With LAK, we obtain for Mo1 P1 (I4_1md) (using the TaP cell parameters) a computed band gap of 0.0 eV. Experiment gives unstrained Mo1 P1 (P-6m2) a band gap of 0 eV (a metal, no gap).